{"compound": "aluminum antimonide", "space_group": "F-43m", "method": "PET-OMat-S+D3(BJ) (machine-learned potential)", "atomic volume [Å³ per atom]": 29, "measured": "volume = 28.86 Å³/atom (diffraction)"}
{"compound": "SrBi3", "space_group": "Pm-3m", "method": "DFT (PBEsol)", "atomic volume [Å³ per atom]": 31}
{"compound": "Ga8TaTi4Sc", "space_group": "C2/m", "system": "uniaxial [001] strain of -1%", "method": "DFT (PBE)", "atomic volume [Å³ per atom]": 16}
{"compound": "GaIn6P7", "space_group": "R3m", "system": "-1.6% biaxial strain in the (0001) plane", "method": "GFN1-xTB (tight binding)", "atomic volume [Å³ per atom]": 25}
{"compound": "AgAlSeS", "space_group": "I212121", "method": "DFT (PBEsol)", "atomic volume [Å³ per atom]": 22}
{"compound": "GeO", "space_group": "P4/nmm", "method": "DFT-LDA", "atomic volume [Å³ per atom]": 13}
{"compound": "wurtzite aluminum nitride", "space_group": "P63mc", "system": "(10-10) plane strained biaxially by -0.8%", "method": "DFT (PBEsol)", "atomic volume [Å³ per atom]": 10, "measured": "unstrained AlN (P63mc): volume = 10.43 Å³/atom (diffraction)"}
{"compound": "InAg2", "space_group": "Cm", "system": "(001) plane strained biaxially by +1.2%", "method": "DFT-LDA", "atomic volume [Å³ per atom]": 18}
{"compound": "tetragonal BaO2", "space_group": "I4/mmm", "system": "-0.8% biaxial strain in the (100) plane", "method": "DFT (PBE)", "atomic volume [Å³ per atom]": 17, "measured": "unstrained BaO2 (I4/mmm): volume = 16.33 Å³/atom (diffraction)"}
{"compound": "NbTa2TiO8", "space_group": "Immm", "system": "uniaxial [100] strain of +2%", "method": "DFT (r2SCAN)", "atomic volume [Å³ per atom]": 12}
{"compound": "Ni17Er2B3", "space_group": "R-3m", "method": "DFT (PBE)", "atomic volume [Å³ per atom]": 12}
{"compound": "hcp Ni", "space_group": "P63/mmc", "method": "DFT (r2SCAN)", "atomic volume [Å³ per atom]": 11, "measured": "Ni (Fm-3m): volume = 10.94 Å³/atom (293 K, diffraction)"}
{"compound": "ordered W0.25Mo0.75S2", "space_group": "Cm", "system": "uniaxial [010] strain of +1%", "method": "vdW-DF-cx", "atomic volume [Å³ per atom]": 18}
{"compound": "WC-type hafnium mononitride", "method": "PET-OMAD-S (machine-learned potential)", "atomic volume [Å³ per atom]": 12, "measured": "HfN (Fm-3m): volume = 11.53 Å³/atom (diffraction)"}
{"compound": "Ta2NbTi2C5", "space_group": "R3m", "system": "uniaxial [0001] strain of -3%", "method": "DFT (PBEsol)", "atomic volume [Å³ per atom]": 10}
{"compound": "Na3InSe2", "space_group": "Pmmm", "method": "DFT (PBE)", "remark": "doubtful: the k-mesh, or the interpolation on it, may be too coarse", "atomic volume [Å³ per atom]": 32}